First-principles data

We ran PBE on orthorhombic TaBi2SbO8 (#47) and found that its calculated energy band gap is 0.7 eV.

When cubic cadmium nickel oxide (CdNiO2) (#227) is calculated with MACE-MPA-0 (machine-learned potential), the volume per atom is 11 A^3/atom.

When trigonal magnesium zinc oxide (MgZn2O3) (#156) ((0001) biaxial strain, ε∥ = +1.5%, ε⊥ = 0) is calculated with LDA, the calculated direct gap Eg,dir is 1.154 eV. As measured, MgZn2O3 (alloy, P63mc) has a band gap of 3.99 eV (film, optical transmission).

We ran HSE06@PBE on B2 CsI and found that its calculated energy band gap is 4.9 eV. When CsI (Pm-3m) is measured, the band gap is 6.4 eV (B2 (CsCl type), at zero pressure).

When Ir3NiSi8 (Pmmm) is calculated with LDA (VWN), the density of states within about 0.4 eV of the Fermi energy is 0.289 states/eV per atom.

We ran MEAM (force field) on MnFe4 (I4/mmm) (+1% biaxial strain in the (001) plane) (remark: doubtful: it relaxed to a cell whose proportions differ from the given one's by over 8%) and found that its volume per atom is 12 A^3/atom.

When trigonal gallium scandium nitride (GaScN2) (#156) is calculated with r2SCAN, the calculated direct gap Eg,dir is 2.669 eV.

We ran PBE on rhombohedral Co-Zn-Ga compound Co7Zn3Ga4 (#146) and found that its volume per atom is 12 A^3/atom.

When CuPt-ordered InGaP2 (R3m) (+3% biaxial strain in the (0001) plane, other dimensions held) is calculated with PBE+D3(BJ), the electron effective mass is 0.06 m_0. Experiment gives InGaP2 (partially ordered, R3m) an electron mass of 0.08 m_e (film, from linear shift of interface free-electron to acceptor line in GaAs/InGaP2 heterostructure, magneto-photoluminescence).

When monoclinic gallium aluminum sulfide (GaAlS3) (#8) is calculated with MACE-MPA-0 (machine-learned potential), the compression modulus is 73 GPa.

We ran HSE06 on monoclinic Ga2GeSiO7 (#8) and found that its calculated direct gap Eg,dir is 4.751 eV.

When monoclinic SnSi2O6 (#5) (in the unit cell of TiSi2O6) is calculated with r2SCAN+rVV10, the electron effective mass is 0.56 m_0.

When monoclinic Zr-V-W-Re compound Zr2V2WRe (#12) (sheared by +3% between the [010] and [100] axes) is calculated with PBEsol, the density of states within about 0.2 eV of the Fermi energy is 0.797 states/eV per atom, the energy relative to the unstrained structure is 3.314 meV/atom and the shearing stress is 2.135 GPa.

We ran r2SCAN on rhombohedral Ca3BN2Br3 (#155) and found that its E_f is -1.9 eV/atom.

When cubic Cs-Bi compound CsBi2 (#227) is calculated with LDA, the volume per atom is 36 A^3/atom.

We ran PBEsol on monoclinic Zn4S3Se (#6) and found that its E_f is -0.8 eV/atom.

When monoclinic zirconium chloride (ZrCl4) (#13) (under uniaxial strain of -1% in the [100] direction) is calculated with optB88-vdW, the energy relative to the unstrained structure is 0.208 meV/atom and the uniaxial stress σ (positive in tension) is -0.243 GPa.

We ran revPBE on MgZnO2 (R-3m) and found that its volume per atom is 10 A^3/atom.

When trigonal CdGeN2 (#156) is calculated with RPBE, the E_f is 0.5 eV/atom.

When Fe2CoPd (Pmmm) is calculated with r2SCAN, the net spin moment is 2.0 μ_B/atom.

We ran PBEsol on tetragonal strontium titanium manganese oxide (Sr2TiMnO6) (#123) (remark: not the ground state) and found that its a-axis lattice constant is 3.849 Å, its length of lattice vector c is 7.635 Å, its theoretical density is 5.490 g/cm^3, its avg. NN distance rNN is 2.056 Å, its minimum first-shell coordination distance d_min of Ti is 1.925 Å and its maximum distance from Ti to its first-shell neighbors is 1.955 Å.

When PbSi2C2Sn (Imm2) is calculated with PBE, the volume per atom is 18 A^3/atom.

When wurtzite InAs (under uniaxial strain of -1% in the [1-100] direction) is calculated with PET-OMAD-S (machine-learned potential), the volume per atom is 28 A^3/atom. When unstrained InAs (F-43m) is measured, the volume is 27.79 Å³/atom (diffraction).

We ran BLYP on tetragonal lithium magnesium phosphide (LiMgP) (#129) and found that its wavenumber of the lowest-lying optical phonon at the Brillouin zone centre (negative if imaginary) is -110.8 cm^-1.

We ran LDA on PbAl2HfO6 (R32) (remark: doubtful: it includes the strain energy of another functional's geometry) and found that its E_f is -2.9 eV/atom.

We ran MACE-MPA-0 (machine-learned potential) on an ultrathin sheet of MoSSe (biaxially strained in plane by +1%) and found that its energy relative to the unstrained structure is 2.898 meV/atom and its average in-plane stress σ2D (+ tensile, − compressive) is 1.469 N/m.

When tetragonal barium iron phosphide (BaFe2P2) (#139) is calculated with rev-vdW-DF2, the density of states within about 0.2 eV of the Fermi energy is 0.520 states/eV per atom.

When orthorhombic silver copper selenide (AgCuSe) (#63) is calculated with r2SCAN (remark: without LO-TO splitting), the highest-frequency Γ mode without LO–TO splitting is 219 cm^-1.

When Ruddlesden-Popper SnSr2O4 (#139) (+0.8% biaxial strain parallel to (110)) is calculated with rigid-ion Morse (force field), the energy relative to the unstrained structure is 1.263 meV/atom and the mean in-plane stress σ∥ (positive = tensile) is 1.660 GPa.

When monoclinic Ru-Ir compound Ru2Ir (#15) is calculated with PBE, the density of states within about 0.2 eV of the Fermi energy is 0.771 states/eV per atom.

When monoclinic Ga5InAs3Sb3 (#8) is calculated with SevenNet-0 (machine-learned potential), the GH is 18.20 GPa, the modulus of elasticity (Hill average) is 48.04 GPa, the Voigt-Reuss-Hill Poisson ratio ν_VRH is 0.320, the Vickers hardness (empirical model) is 2.748 GPa, the isotropic aggregate VP is 3.615 km/s and the vt (polycrystal) is 1.860 km/s.

We ran SevenNet-0 (machine-learned potential) on tetragonal lithium silver fluoride (Li2AgF6) (#113) (remark: without LO-TO splitting) and found that its highest-frequency Γ mode without LO–TO splitting is 474 cm^-1.